First-principles data

Task: estimate the r²SCAN, of the electrons alone, at long wavelengths result for OsAsP [Pmn2_1].
Answer: refr. index 4.130 and birefringence 0.507

Q: What does r²SCAN, of the electrons alone, at long wavelengths give for ThAu2P2 [P-3m1]?
A: The refr. index is 4.980 and the birefringence is 0.700.

Q: What does r²SCAN, of the electrons alone, at long wavelengths give for Ca3Ga2N4 [C2/c]?
A: The refr. index is 2.385 and the birefringence is 0.093.

Q: What does r²SCAN, of the electrons alone, at long wavelengths give for MgPd(SO4)2 [P21/c]?
A: The refr. index is 1.810 and the birefringence is 0.329.

Q: What does r²SCAN, of the electrons alone, at long wavelengths give for Cs2Ge2Br3Cl3 [P3m1]?
A: The refr. index is 1.815 and the birefringence is 0.050.

Task: estimate the r²SCAN, of the electrons alone, at long wavelengths result for CoAlV2O8 [Cm].
Answer: refr. index 2.593 and birefringence 0.371

Q: What does r²SCAN, of the electrons alone, at long wavelengths give for CsAgMoO4 [I-4]?
A: The refr. index is 1.758 and the birefringence is 0.007.

Task: estimate the r²SCAN, of the electrons alone, at long wavelengths result for anti-Ruddlesden–Popper Ca4As2O.
Answer: refr. index 2.632 and birefringence 0.093

Q: What does r²SCAN, of the electrons alone, at long wavelengths give for Pr4Sc5Rh7O24 [P21]?
A: The refr. index is 2.820 and the birefringence is 0.281.

Task: estimate the r²SCAN, of the electrons alone, at long wavelengths result for scandium(III) selenide (Sc2Se3) [P-31m].
Answer: refr. index 2.988 and birefringence 0.007

Q: What does r²SCAN, of the electrons alone, at long wavelengths give for Li10Zr6S17 [C2/m]?
A: The refr. index is 2.686 and the birefringence is 0.503.

Task: estimate the r²SCAN, of the electrons alone, at long wavelengths result for Sc8O11 [P-1].
Answer: refr. index 2.377 and birefringence 0.125

Task: estimate the r²SCAN, of the electrons alone result for Rb2CuRhBr6 [R-3].
Answer: refr. index 3.057 and birefringence 0.004

Q: What does r²SCAN, of the electrons alone, at long wavelengths give for tetragonal barium cyanamide?
A: The refr. index is 1.922 and the birefringence is 0.192.

Task: estimate the HSE06, of the electrons alone, at long wavelengths result for NaTlS [P4/nmm].
Answer: refr. index 2.525 and birefringence 0.149

Task: estimate the r²SCAN, of the electrons alone, at long wavelengths result for brannerite-type ZnV2O6 [C2/m].
Answer: refr. index 2.304 and birefringence 0.269

Q: What does r²SCAN, of the electrons alone, at long wavelengths give for Li2CuSb [F-43m]?
A: The refr. index is 3.828 and the birefringence is 0.000.

Task: estimate the r²SCAN, of the electrons alone, at long wavelengths result for BiAuO2 [P21/m].
Answer: refr. index 2.588 and birefringence 0.185

Task: estimate the r²SCAN, of the electrons alone, at long wavelengths result for TlLuF6 [R-3].
Answer: refr. index 1.522 and birefringence 0.024

Q: What does r²SCAN, of the electrons alone give for zinc aluminum selenide (ZnAl2Se4) [I-4]?
A: The refr. index is 2.376 and the birefringence is 0.005.

Q: What does r²SCAN, of the electrons alone, at long wavelengths give for α-lithium aluminum oxide [R-3m]?
A: The refr. index is 1.706 and the birefringence is 0.048.
In experiments on LiAlO2 (phase not stated), the refractive index is 1.606 (at 589 nm, along c).

Q: What does r²SCAN, of the electrons alone, at long wavelengths give for w-boron nitride?
A: The refr. index is 2.112 and the birefringence is 0.037.
Experiment gives BN (hexagonal layered (hBN), P63/mmc) a size of the birefringence of 0.9 (single crystal, at 250 nm, optically negative, imaging spectroscopic ellipsometry). Experiment gives BN (phase not stated) a refractive index of 2.117 (at 589 nm, 4-coordinate polymorph).

Q: What does r²SCAN, of the electrons alone, at long wavelengths give for Ga2SiO5 [P2_1/m]?
A: The refr. index is 1.727 and the birefringence is 0.067.

Task: estimate the PBEsol, of the electrons alone, at long wavelengths result for BTO (BaTiO3) [P4mm].
Answer: refr. index 2.483 and birefringence 0.117
In the lab, BaTiO3 (cubic perovskite, Pm-3m) shows a refractive index of 2.4 (single crystal, paraelectric phase). In the lab, BaTiO3 (tetragonal, P4mm) shows a size of the birefringence of 0.072 (single crystal, at 546.1 nm).